{"formula": "BaSn2S5", "sg": "Pccn", "xc": "r2SCAN0", "theoretical band gap [eV]": 3.59, "expt.": "BaSn2S5 (orthorhombic): band gap = 2.35 eV (single crystal, approximate value)"}
{"formula": "antifluorite Be2B", "xc": "optB88-vdW", "formation energy [eV per atom]": -0.02, "expt.": "formation enthalpy = -16.7 kcal/mol, or -0.241 eV/atom (298 K)"}
{"formula": "Cs2In2(Te4O10)(TeO3)2", "sg": "P-1", "xc": "vdW-DF3-opt2", "formation energy [eV per atom]": -1.40}
{"formula": "tetragonal spinel LiZnNbO4", "xc": "RPBE", "static dielectric constant": 19.9, "expt.": "static permittivity = 14.6 (powder, microwave resonance at 8.7 GHz)"}